cubic H6 Na1 Ru1 Y1 [F-43m, No. 216], Na vacancy defect, in the growth environment that most promotes this defect
functional: r2SCAN with HSE06 band edges
remark: further charges may be stable
formation energy E_f of the defect with charge -1 for a Fermi level at the top of the valence band: 4.48 eV

tetragonal MnFeAs [P4/nmm, No. 129]
functional: DFT (r2SCAN)
volume per atom: 15 Å3/atom
experiment: volume = 14.00 Å³/atom (diffraction)

Zn8TeSe7 [F-43m], Li on Zn's site, site 16e at 0.62 0.62 0.62
functional: r2SCAN with HSE06 band edges
(0/-) thermodynamic transition level above the valence band edge: 0.10 eV
(0/-) thermodynamic transition level below the conduction band edge: 2.02 eV

monoclinic Al1 Br1 Cl4 Sb2 Te2 [C2/c, No. 15]
functional: hybrid DFT (HSE06)
calculated band gap of the monolayer: 1.21 eV

orthorhombic K1 Na1 S1 [Pnma, No. 62], K vacancy defect, in the growth environment that most promotes this defect
functional: r2SCAN with HSE06 band edges
remark: further charges may be stable
midgap formation energy: 0.15 eV

orthorhombic Al2 O5 Ti1 (1 1 0) surface [Cmc21, No. 36], 2 O termination above O, from the bulk band edges
functional: DFT (r2SCAN)
CBM depth below vacuum: 3.6 eV

trigonal Ir3 Si2 [P-3m1, No. 164], neutral Ir vacancy defect, Wyckoff 1a, (x, y, z) = (0, 0, 0), Ir-rich chemical potentials
functional: DFT (r2SCAN)
defect formation energy (no ionic relaxation): 2.30 eV
change in net magnetic moment: 0.0 μ_B

Co3InSnS2 [R-3m], Cl on S's site
functional: r2SCAN with HSE06 band edges
(+/0) thermodynamic transition level above the valence band edge: 0.71 eV
(+/0) thermodynamic transition level below the conduction band edge: 0.01 eV

rhombohedral Ag3 F6 Na3 O6 W2 [R-3, No. 148], S at the F position, atomic chemical potentials pinned by the products of host decomposition
functional: r2SCAN with HSE06 band edges
remark: further charges may be stable
midgap formation energy: 6.06 eV

monoclinic Hf1 O4 Zr1 (1 0 0) surface [P21/c, No. 14], O termination above Hf, from the bulk band edges
functional: DFT (r2SCAN)
CBM depth below vacuum: 2.6 eV

orthorhombic Ag1 Se2 Y1 (0 0 1) surface [P212121, No. 19], Se termination above YAg, Se and Se, from the bulk band edges
functional: hybrid DFT (HSE06)
CBM depth below vacuum: 4.3 eV

hexagonal In1 Ir1 Tb1 (10-10) surface [P-62m, No. 189], Tb termination above Ir
functional: DFT (r2SCAN)
outward relaxation of surface Tb atoms relative to the slab center: -0.21 Å

tetragonal O1 Pb2 Zr6 (1 0 1) surface [P4/mnc, No. 128], O termination above Zr
functional: DFT (r2SCAN)
workfunction: 3.9 eV

triclinic O9 P2 Ti2 [P-1, No. 2], Li at an interstitial site, in the growth environment that most promotes this defect
functional: r2SCAN with HSE06 band edges
remark: further charges may be stable
formation energy E_f of the defect with charge +1 for a Fermi level at the top of the valence band: -2.69 eV
formation energy E_f of the defect with charge 0 for a Fermi level at the top of the valence band: 0.80 eV

tetragonal Rh4 Sc5 Si10 (1 0 0) surface [P4/mbm, No. 127], a half-occupied layer of ScSi2 termination above Rh, Si, Sc, Si, Si, Sc, Si, Rh, Rh, Si, Sc, Si, Si, Sc, Si, Rh, ScSi2 and Rh
functional: DFT (r2SCAN)
outward relaxation of surface Si atoms relative to the slab center: -0.12 Å
outward relaxation of surface Sc atoms relative to the slab center: -0.28 Å

baddeleyite-type HfO2, complex formed by N at the O position and Al at the Hf position
functional: PBE0
(3+/2+) thermodynamic transition level above the valence band edge: 1.90 eV
(2+/2-) thermodynamic transition level above the valence band edge: 2.79 eV